| formula | symmetry | case | measured | theory | remark | net magnetic moment μ [Bohr magnetons per atom] |
|---|---|---|---|---|---|---|
| hexagonal Co$_4$ScSi | P$\bar{6}$m2 | (0001) biaxial strain, ε$_∥$ = +2.4%, ε$_⊥$ = 0 | - | GGA-PBE | - | 0.72 |
| WVS3Se | P3m1 | +1.6% (0001) biaxial strain | - | PBE+D3(BJ) | - | 0.14 |
| westerveldite (FeAs) | - | -3% biaxial strain parallel to (001) | - | GGA-PBEsol | - | 0.00 |
| hexagonal SbVSe$_4$ | P6$_3$/mmc | -3.6% biaxial strain parallel to (0001) | - | PBE+D3(BJ) | - | 0.13 |
| L10 NiMn | P4/mmm | - | - | GGA-PBE | - | 0.00 |
| cubic CoRh | Pm$\bar{3}$m | - | - | GGA-PBE | - | 1.57 |
| tetragonal Ni$_3$Co$_4$Mn | P$\bar{4}$m2 | (100) biaxial strain, ε$_∥$ = +3%, ε$_⊥$ = 0 | - | GGA-PBEsol | - | 1.46 |
| Fe2Co2PdNi3 | Pmm2 | +1.5% shear strain between [100] and [010] | - | GGA-PBEsol | - | 1.38 |
| cubic SnMn$_2$Fe | Fm$\bar{3}$m | - | SnMn2Fe (alloy, P63/mmc): saturation moment per atom = 1.045 μB (5 K, neutron powder diffraction) | GGA-PBE | - | 2.03 |
| rock-salt EuO | - | - | saturation moment per atom = 3.47 μB (NaCl type) | PBE+U | - | 3.50 |
| layered Li2MnO3 | C2/m | - | - | LAK | not the ground state | 0.50 |
| cubic Al$_2$PtTi | Fm$\bar{3}$m | lattice parameters set to TiNiAl$_2$ values | - | r²SCAN | - | 0.56 |
| β-Co | - | - | saturation moment per atom = 1.7 μB (close-packed cubic) | GGA-PBEsol | - | 1.61 |
| rhombohedral SbFeO$_3$ | R3m | - | - | GGA-PBE | - | 0.00 |
| trigonal FeCoLiF$_6$ | P321 | - | - | r²SCAN | - | 0.22 |
| kutnohorite MnCaC$_2$O$_6$ | - | - | - | mBJ | - | 0.50 |